Al3NP2 [P3m1] (-1.6% biaxial strain in the (11-20) plane) was studied in DFT-PBEsol, where its volume equals 16.5 Å³ per atom.
B1 zirconium nitride ((001) plane strained biaxially by -1.5%) was studied in DFT-PBEsol, where its volume equals 11.5 Å³ per atom. Experiment gives unstrained ZrN (Fm-3m) a volume of 11.99 Å³/atom (diffraction).